linear response in PBEsol predicts that LuSbTe (P4/nmm) has a λ of 0.35.

r²SCAN+rVV10 gives KTlWO4 (P-1) a formation energy of -2.1 eV per atom.

r²SCAN+rVV10 predicts that KNbS2 (P63/mmc) has a magnetic moment of 0.0 Bohr magnetons per atom.

DFT-r2SCAN predicts that Li6MgO4 (P42/nmc) has a formation energy of -2.1 eV per atom.

r²SCAN+U gives Li3CrF6 (R3) a calculated smallest direct band-gap energy Eg,dir of 4.24 eV.

r²SCAN+rVV10 with independent particles and HSE06's gap, at long wavelengths gives Cs6S3Br7 (P2) a Δn(ω→0) in the IPA of 0.214 and a static refractive index in the independent-particle approximation of 1.88.

r²SCAN+rVV10 gives SnSeS (P-3m1) a calculated band gap of 0.8 eV. Measurements on SnSeS (alloy, P-3m1) find a band gap of 1.59 eV (nanostructure, diffuse reflectance).

DFT-HSE06 gives CsSrGaH6 (F-43m) a calculated smallest direct band-gap energy Eg,dir of 3.55 eV.

DFT-r2SCAN gives Pa3Ir (Pnma) a magnetic moment of 0.0 Bohr magnetons per atom.

DFT-HSE06 gives RbCa4P3 (R-3m) a calculated smallest direct band-gap energy Eg,dir of 1.84 eV.

r²SCAN, of the electrons alone predicts that defect chalcopyrite cadmium thioaluminate (I-4) has an index of refraction (n) of 2.156 and a n_max − n_min of 0.028.

DFT-r2SCAN predicts that rhombohedral potassium niobate has an average effective mass of the heavier carrier of 2.02 m_e and a heavier-to-lighter carrier mean effective mass ratio of 1.97.

DFT-r2SCAN gives Ta3Sn (Pm-3n) a formation energy of -0.1 eV per atom.

DFT-r2SCAN predicts that Cu2ZnTiTe4 (Pmn21) (remark: without LO-TO splitting) has a top zone-centre optical mode of 283 cm-1.

DFT-r2SCAN predicts that A15 Zr3Sn has a volume per atom of 22 Å3/atom. Experimentally, Zr3Sn (Pm-3n) has a volume of 22.31 Å³/atom (diffraction).

r²SCAN+rVV10 predicts that SrGa2As2 (R-3m) has a magnetic moment of 0.0 Bohr magnetons per atom.

the Bethe-Salpeter equation (on r²SCAN's bands) gives NbBr2F2 (Immm) an exciton singlet–triplet splitting of 470.7 meV and a lowest singlet exciton binding energy from the Bethe–Salpeter equation of 1.742 eV.

DFT-HSE06 predicts that yttrium fluoroselenide (Pnma) has a calculated band gap of 3.8 eV.

linear response in r²SCAN gives SrMg6Cd2 (P4/mmm) a λ of 0.33.

DFT-r2SCAN gives Ca2ScTaO6 (P21/c) a G of 98 GPa and a Young's modulus of 247 GPa.

Boltzmann equation in PET-MAD, on a structure that the potential relaxed and DFT didn't gives K3AuSn4 (Pmmn) (temperature: 300) an off-diagonal share of the lattice thermal conductivity at room temperature in an MLIP-based BTE calculation of 10 %, a four-phonon scattering rate normalized to the total rate for heat-carrying phonons at room temperature (BTE with MLP force constants) of 11 % and a phonon MFP at 50% of cumulative κL at room temperature from the Boltzmann transport equation with an MLIP of 16.4 nm.

DFT-HSE06 predicts that Ta3SbS6 (Cm) has a calculated smallest direct band-gap energy Eg,dir of 0.57 eV.

DFT-r2SCAN predicts that MgRhCd (I4mm) has a ρ_calc of 7.83 g/cc, an E_compound − E_competing phases of 40 meV atom⁻¹, a cohesive energy Ec of 3.06 eV per atom and a Fermi-level density of states of 0.28 per eV per atom.

DFT-PBE gives WNiSiP (P63mc) a magnetic moment of 0.0 Bohr magnetons per atom.